DFT results

The (021) surface of KNi2CoO4 [Cmmm] was studied in DFT (r2SCAN) (remark: on (021), next to K, Ni and O), where its DFT-r2SCAN reaction barrier for H₂ dissociation starting from the free molecule and clean surface equals 0.05 eV, its energy barrier for H₂ dissociation from the molecularly adsorbed state (r²SCAN) equals 0.13 eV and its TS energy for H₂ bond scission calculated with the r2SCAN meta-GGA equals 0.05 eV. the barium oxide BaO [No. 194] was studied in DFT (r2SCAN), where its modulus of rigidity (G) equals 15 GPa and its E-modulus equals 41 GPa. As measured, BaO (rock salt, Fm-3m) has a shear modulus of 36.7 GPa (280 K, adiabatic, Hill average of single-crystal constants, ultrasonic pulse). Within r2SCANh, the calcium platinum tin oxide Ca₂₄PtSn₃O₃₂ [No. 221] is found to have a calculated band-gap energy of 4.1 eV. GeS₂ [No. 166] was studied in r2SCAN+rVV10, where its calculated minimum direct band gap equals 0.17 eV. Within r2SCAN+rVV10, B₈Bi₂Sc₅ [No. 187] is found to have a total magnetic moment per atom of 0.0 Bohr magnetons per atom. the calcium magnesium oxide Ca₃MgO [No. 221] was studied in DFT (r2SCAN), where its ρ_calc equals 2.19 g/cm3, its decomposition energy (negative if stable) equals 84 meV atom⁻¹, its energy of cohesion equals 3.40 eV per atom and its total density of states (TDOS) at E_F equals 0.52 per eV per atom. the sodium praseodymium telluride NaPrTe₂ [No. 227] was studied in r2SCAN+rVV10 (remark: 4f moments left out), where its total magnetic moment per atom equals 0.0 Bohr magnetons per atom. Within r2SCAN+rVV10, SbS [P21/c] is found to have a ρ_calc of 4.40 g/cm3, a decomposition energy (negative if stable) of 43 meV atom⁻¹ and an energy of cohesion of 3.16 eV per atom. LaAu2Cd8In [I41/amd] (slab: large) was studied in RPBE (remark: relaxed again to a volume 8% larger than its try's), where its ΔE_H (RPBE) equals 0.12 eV. Within r2SCAN (on a learned potential's structures, which DFT didn't relax again where its forces were small, with any size correction from that potential's own relaxations), the aluminum vanadium oxide AlV₃O₉ [No. 15] is found to have an interstitial Cu migration barrier along the lowest-energy path of 0.43 eV. Within DFT (r2SCAN), the (011̄2) face of yttrium gold oxide YAuO₂ [No. 166] is found to have a specific surface energy of 0.8 J m⁻². Within hybrid DFT (HSE06), ordered AgIn₀.₅Ga₀.₅Se₂ [No. 82] is found to have a calculated band-gap energy of 1.2 eV. When AgIn0.5Ga0.5Se2 (alloy, I-42d) is measured, the band gap is 1.4 eV (optical transmission edge). Within DFT (r2SCAN), As₂BeO₆ [No. 5] is found to have a modulus of rigidity (G) of 37 GPa and an E-modulus of 90 GPa. Within DFT (r2SCAN), the thallium nickel cobalt sulfide Tl₂Ni₃CoS₆ [No. 164] is found to have a total magnetic moment per atom of 0.0 Bohr magnetons per atom. Within r2SCAN+U+rVV10, GeMn₂O₁₂Si₄ [No. 5] is found to have a cell volume per atom of 11 Å³ per atom. Within DFT (r2SCAN), Zr13Nb3N16 [P-6m2] is found to have a ρ_calc of 7.43 g/cm3, a decomposition energy (negative if stable) of 45 meV atom⁻¹, an energy of cohesion of 7.10 eV per atom and a total density of states (TDOS) at E_F of 0.40 per eV per atom. Within r2SCAN+rVV10, the cesium rhodium germanide CsRh₄Ge₃ [No. 129] is found to have a ΔH_f of -0.4 eV per atom. Ag₂GeMgS₄ [No. 121] was studied in DFT (r2SCAN), where its total magnetic moment per atom equals 0.0 Bohr magnetons per atom. the magnesium cobalt oxide MgCoO₂ [No. 83] was studied in r2SCAN+U, where its cell volume per atom equals 9 Å³ per atom. The (203̄) face of tin tantalum oxide SnTa₂O₆ [No. 5] was studied in DFT (r2SCAN), where its specific surface energy equals 0.3 J m⁻². F₂O₁₂Y₈ [No. 12] was studied in DFT (r2SCAN), where its weighted surface energy γ̄ (Wulff shape) equals 0.81 J m⁻², its fraction of the Wulff shape covered by the predominant {hkl} family equals 57 %, its flatness of the equilibrium crystal shape equals 2.49, its elongation of the equilibrium crystal habit equals 1.15 and its formation energy of a 5 nm nanoparticle equals -3.647 eV per atom. Within BEEF-vdW against the same mixture relaxed again, the lanthanum nickel antimonide LaNiSb [No. 194] (compare: mixture) is found to have a formation energy from competing phases (BEEF-vdW) of -30 meV atom⁻¹. Within DFT (r2SCAN), the strontium germanide SrGe₂ [No. 141] is found to have a total magnetic moment per atom of 0.0 Bohr magnetons per atom. Within r2SCANh, Al₂AuHf₃PdPtSb [No. 156] is found to have a calculated band-gap energy of 0.8 eV. Within hybrid DFT (HSE06), eta-AuSn₄ [No. 68] is found to have a calculated band-gap energy of 0.0 eV. Within DFT (r2SCAN), RbPd₂ intermetallic [No. 63] is found to have a modulus of rigidity (G) of 20 GPa and an E-modulus of 54 GPa. The (001) face of TaRu₂Al₂ intermetallic [No. 139] was studied in the study of adsorption in HSE06 (starting from r2SCAN's structures), where its hydrogen adsorption energy calculated with the HSE06 hybrid functional equals -0.62 eV, its CO adsorption energy (HSE06) equals -1.44 eV and its atomic hydrogen adsorption energy minus CO adsorption energy with the HSE06 hybrid functional equals 0.82 eV. Within DFT (r2SCAN), ZrCoGa2 [I4mm] (remark: the magnetic order is undecided) is found to have a largest site-resolved magnetic moment of 0.46 μ_B, a J_s of 0.00 T, a magnitude of the spin polarization at the Fermi level of 0.00 % and an energy by which FM order is favored over the best competing order of -1 meV per magnetic atom. Mg₃Mo₂N₁₀Si₂Ta₂ (0001) [No. 164] was studied in DFT (r2SCAN), where its vacuum work function equals 5.3 eV. Ba₃OSi [No. 62] was studied in DFT (r2SCAN), where its cell volume per atom equals 31 Å³ per atom. Within DFT (r2SCAN), TlPaO3 [Fd-3m] is found to have a cell volume per atom of 19 Å³ per atom. ordered Mg₀.₂Zn₀.₈Te [No. 156] was studied in r2SCAN+rVV10, where its ρ_calc equals 5.27 g/cm3, its decomposition energy (negative if stable) equals 17 meV atom⁻¹ and its energy of cohesion equals 2.72 eV per atom.